First-principles data

TiTa5C6 (P-3m1); r2SCAN meta-GGA; atomic volume: 11 Å³/atom
Sr2TiNbO6 (I4/m), (001) plane strained biaxially by -3%; AM05; atomic volume: 12 Å³/atom
Zn5S2Se2Te (I-4m2); PET-OMat-S (machine-learned potential); atomic volume: 23 Å³/atom
BaCaF2Cl2 (P4mm), uniaxially strained by -0.8% along [001]; DFT-LDA; atomic volume: 19 Å³/atom
Ag2GaAlO4 (P-3m1); SevenNet-l3i5 (machine-learned potential); atomic volume: 12 Å³/atom
AuSbSSe (Amm2), at 1 GPa; DFT-LDA; atomic volume: 21 Å³/atom
Sn3Bi2 (Pn-3m), +3% uniaxial strain along [111]; MACE-MPA-0 (machine-learned potential); atomic volume: 39 Å³/atom
SrLa (Pm-3m); PET-MAD-S 1.6 (machine-learned potential); atomic volume: 42 Å³/atom
L12-ordered PtFe3; EAM (force field); atomic volume: 12 Å³/atom; vs measured: volume = 12.97 Å³/atom (diffraction)
LaB6 (Pm-3m); DFT (PBE); atomic volume: 10 Å³/atom; vs measured: volume = 10.26 Å³/atom (diffraction)
SiO2 (P3_121), at 9 GPa; CHGNet 0.3.0 (machine-learned potential); atomic volume: 11 Å³/atom; vs measured: SiO2 (P3121) at ambient pressure: volume = 12.62 Å³/atom (diffraction)
K2NaYF6 double perovskite; r2SCAN meta-GGA; atomic volume: 17 Å³/atom
InAlO2 (R3m), at 4.5 GPa; DFT (PBE); atomic volume: 12 Å³/atom
Sc4Se3Te3 (Cm); PBE+D3(BJ); atomic volume: 23 Å³/atom
ScAlO3 (R32), (10-10) plane strained biaxially by -0.75%; DFT (PBE); atomic volume: 10 Å³/atom; vs measured: unstrained ScAlO3 (Pnma): volume = 9.30 Å³/atom (diffraction)
InGaAl2O6 (R3), at 4 GPa; PET-OMat-S (machine-learned potential); atomic volume: 10 Å³/atom